Simulation summary

According to HSE06 hybrid DFT, rock-salt TlBr (Fm-3m) has a calculated bandgap energy of 3.0 eV. Measurements on TlBr (Pm-3m) find a band gap of 2.68 eV.
At the r2SCAN meta-GGA level, SnSi₄Ge₂C (Cm) (-4.5% biaxial strain in the (001) plane, other dimensions held) shows a calculated bandgap energy of 0.0 eV.
According to WC, NbIr₂Ga (I4/mmm) has a calculated bandgap energy of 0.0 eV.
At the GGA-PBEsol level, rock-salt LaO (Fm-3m) (-3% biaxial strain in the (001) plane) shows a calculated bandgap energy of 0.0 eV. When unstrained LaO (NaCl type, Fm-3m) is measured, the band gap is 0 eV (metallic, no gap).
At the LAK level, Ba₂SrSO₆ (Fm3̄m) (at 1.5 GPa) shows a calculated bandgap energy of 4.7 eV.
At the SCAN+rVV10 level, BiSBr (bismuth sulfobromide) (P2₁/m) (+0.8% biaxial strain in the (100) plane) shows a calculated bandgap energy of 1.5 eV. When unstrained BiSBr (Pnma) is measured, the band gap is 1.95 eV (experimental value quoted from Springer Materials).
According to HSE06 hybrid DFT, AlCd (P3̄m1) (2 + 2 superlattice) has a calculated bandgap energy of 0.0 eV.
According to r2SCAN0, CsNO₃ (cesium nitrate) (Pmmn) (+1% biaxial strain in the (100) plane) has a calculated bandgap energy of 6.3 eV.